crystal, space group, case, method, remark, result, lab value
Rb₂MgMnF₆, #225, "gold at the magnesium position, 1 in 4", r2SCAN+rVV10, -, calculated largest spacing between adjacent energy levels near the Fermi level 1.678 eV; calculated gap between the highest occupied and lowest unoccupied levels 0.000 eV, -
GeC, #187, -, DFT-r2SCAN, -, atomic volume 12 A^3/atom, -
Ba2Se3, Cmc21, "neutral Se vacancy (site 3 of 3), 30-atom cell, Se-rich", PBEsol+D3(BJ), doubtful: it includes the strain energy of another functional's geometry, formation enthalpy 0.7 eV, -
AuInTe₂, -, "neutral gold vacancy in a sheet, 32-atom cell", r2SCAN+D3(BJ), -, calculated largest spacing between adjacent energy levels near the Fermi level 0.827 eV; calculated gap between the highest occupied and lowest unoccupied levels 0.827 eV, -
NbS2F2, P-1, "neutral Nb vacancy, 30-atom cell", HSE06+D3(BJ), -, calculated gap between the highest occupied and lowest unoccupied levels 1.161 eV; total spin moment ms of the cell 1 μ_B; max. atomic spin moment ms 0.318 μ_B, -
scheelite LaNbO₄, -, "tantalum at the niobium position, 1 in 8", DFT-HSE06, -, calculated largest spacing between adjacent energy levels near the Fermi level 5.793 eV; calculated gap between the highest occupied and lowest unoccupied levels 5.793 eV, "undoped LaNbO4 (monoclinic fergusonite, C2/c): band gap 4.35 eV (powder, UV-vis diffuse reflectance)"
LaY3Ni14, R3m, -, MACE-MPA-0 (machine-learned potential), -, S-wave velocity of the polycrystalline material 2.639 km s⁻¹; Debye temperature (elastic) 360.7 K, -
SrCa3Pd4P4, Pmm2, -, DFT (LDA), -, density of electronic states g(E) within roughly 0.4 eV on either side of the Fermi level 0.427 states/eV per atom, -
MgScNi, #123, -, PET-OMat-S (machine-learned potential), -, ΔHf -0.3 eV atom⁻¹, -
ScAsS3, Pnma, "Sn substituting for As, 1 in 8", r2SCAN+rVV10, doubtful: it includes the strain energy of another functional's geometry, substitutional energy -0.4 eV, -
YAgCu, #107, "calcium at the yttrium position, 1 in 9", DFT-PBEsol, -, substitutional energy 0.5 eV, -
WO₃, #113, "scandium at the tungsten position, 1 in 8", DD-PBE0, -, calculated gap between the highest occupied and lowest unoccupied levels 1.451 eV; total spin moment ms of the cell 3 μ_B; max. atomic spin moment ms 1.004 μ_B, -
(110) full-Heusler MgPd₂Sb surface, -, 4.6 Å film, DFT-r2SCAN, -, density of electronic states g(E) within roughly 0.2 eV on either side of the Fermi level 0.428 states/eV per atom, -
Rh₅Zn, #123, -, DFT-PBEsol, -, atomic volume 13 A^3/atom, -
CaRhN, #131, "iridium at the rhodium position, 1 in 8", AM05, -, density of electronic states g(E) within roughly 0.4 eV on either side of the Fermi level 0.410 states/eV per atom, -
Ru₂Cu₃Al₁₀, #2, -, DFT-PBEsol, -, density of electronic states g(E) within roughly 0.4 eV on either side of the Fermi level 0.399 states/eV per atom, -
Sc2RuIn, P4/mmm, "(110) surface, 4.6 Å film", DFT-PBEsol, -, specific surface energy 1.5 J m-2, -
Co₃Cu₄, #44, -, DFT-r2SCAN, -, magnetic moment per atom 0.8 μB/atom, -
(101) Ru₄RhAl₅ surface, #123, 8.7 Å film, mBEEF, doubtful: it includes the strain energy of another functional's geometry, specific surface energy 2.8 J m-2, -
CaNi₅Al₇, #5, "gallium at the aluminum position (next to 6 Al and 4 Ni), 1 in 14", DFT-PBEsol, -, substitutional energy 0.1 eV, -
ordered Hf₄.₇₅Ti₀.₂₅N₂, #1, -, DFT-r2SCAN, -, lattice parameter a 7.609 Å; b-axis length 8.158 Å; lattice parameter c 8.200 Å, -
CaNi₃Cu₂, #191, "iron at the nickel position, 1 in 18", DFT-PBEsol, -, density of electronic states g(E) within roughly 0.4 eV on either side of the Fermi level 0.909 states/eV per atom; spin polarization ratio near the Fermi energy -13.75 %; total spin moment ms of the cell 4.129 μ_B; max. atomic spin moment ms 2.679 μ_B, -
Ir3WO8, Immm, -, OFR2, doubtful: it includes the strain energy of another functional's geometry, mixing enthalpy with respect to P42/mnm IrO₂ and P42/mnm WO₂ -18.71 meV atom⁻¹, -
Ta₆CrAlC₄, #187, "neutral chromium vacancy, 48-atom cell", DFT-r2SCAN, -, density of electronic states g(E) within roughly 0.4 eV on either side of the Fermi level 0.312 states/eV per atom; spin polarization ratio near the Fermi energy 20.78 %; total spin moment ms of the cell 6.701 μ_B; max. atomic spin moment ms 2.799 μ_B, -